[HLE17] ilmenite NiTiO3 in R-3, at 8 GPa: net magnetic moment = 0.4 μB/atom; vs experiment: NiTiO3 (R-3) at ambient pressure: saturation moment per atom = 0.446 μB (in a saturating field, 1.5 K, pulsed-field magnetisation)
[LDA+U] C18H19I2FeN6O3S2 in No. 9: net magnetic moment = 0.1 μB/atom
[r2SCAN meta-GGA] GdC2 in C2/m: net magnetic moment = 2.3 μB/atom
[HSE06 hybrid DFT] Hf2NbCr3N6 in No. 156: net magnetic moment = 0.6 μB/atom
[r2SCAN meta-GGA] Bi2NdO4Cl in No. 123: net magnetic moment = 0.4 μB/atom
[SCAN] Ni6FeGe in No. 123, +0.8% uniaxial strain parallel to [001]: net magnetic moment = 0.8 μB/atom
[BEEF-vdW] VTi3S3Se5 in No. 156, +3% uniaxial strain parallel to [1-100]: net magnetic moment = 0.1 μB/atom
[LAK] PtCo2Nb3Si3 in No. 156: net magnetic moment = 0.1 μB/atom
[DFT-LDA] MoSnZrO6 in No. 8: net magnetic moment = 0.2 μB/atom
[HSE06 hybrid DFT] Pt3Co7Fe2 in No. 8: net magnetic moment = 1.8 μB/atom
[rev-vdW-DF2+U] Y3Fe5O12 in Ia-3d: net magnetic moment = 1.2 μB/atom; vs experiment: saturation moment per atom = 0.248 μB (garnet, spontaneous moment extrapolated to 0 K)
[r2SCAN meta-GGA] V2GeO6 in C2/m, spins ferromagnetic: net magnetic moment = 0.2 μB/atom
[LAK] Co5Zr in No. 216: net magnetic moment = 1.4 μB/atom
[GGA-PBEsol] Pd4Pt3Fe8Mn in No. 99, cell parameters taken from MnFe8Co3Pd4: net magnetic moment = 1.5 μB/atom
[HSE06 hybrid DFT] GdCu2O4 in I41/a: net magnetic moment = 1.1 μB/atom
[r2SCAN+rVV10] MnBr3 in R-3, spins alternating (0001) planes: net magnetic moment = 0.0 μB/atom
[PBEsol+SOC] Mn3Si in No. 223: net magnetic moment = 0.4 μB/atom
[GGA-PBEsol] Sc4CoCu3 in P4/mmm, -3.6% biaxial strain in the (001) plane: net magnetic moment = 0.0 μB/atom
[DFT-LDA] C20H12N4NiS8 in No. 2: net magnetic moment = 0.0 μB/atom
[DFT-LDA] NiFe3 in No. 194, pressurized to 8 GPa: net magnetic moment = 0.6 μB/atom
[GGA-PBEsol] MnTe in No. 194, (0001) in-plane biaxial strain of +2%: net magnetic moment = 0.0 μB/atom
[MGGAC] ScGdSi in No. 139, (001) in-plane biaxial strain of +4.5%: net magnetic moment = 2.7 μB/atom
[rMGGAC] NbMnBa2O6 in No. 225, FM ordering: net magnetic moment = 0.4 μB/atom
[r2SCAN meta-GGA] AlCo5 in No. 189, (0001) in-plane biaxial strain of +1%: net magnetic moment = 1.4 μB/atom